DFT results

compound, symmetry, theory, volume [Å³ per atom], observed
ZrNbNi, P21/m, DFT (r2SCAN), 17.2, -
La2Ni4ZnSi3, P-4m2, DFT (r2SCAN), 16.3, -
Ba9Pt2Au4, P-3c1, DFT (r2SCAN), 42.4, -
HfZrTiNi4As4, Pm, DFT (r2SCAN), 15.5, -
Cu2CrF6, Pnnm, r²SCAN+U, 12.6, -
C8H18N10S2, P-1, r²SCAN+rVV10, 9.0, "volume = 9.44 Å³/atom (173 K, diffraction)"
CrPt6Ag, P4/mmm, DFT (r2SCAN), 15.2, -
CeNiAsH2, P63/mmc, DFT (r2SCAN), 12.6, -
CaRh2GaSi, P4/nmm, DFT (r2SCAN), 17.1, -
CaVO2, R-3m, r²SCAN+U, 11.6, -
Eu2BiFeO7, Imma, r²SCAN+U, 13.2, -
V6Mo, R-3, DFT (r2SCAN), 13.6, -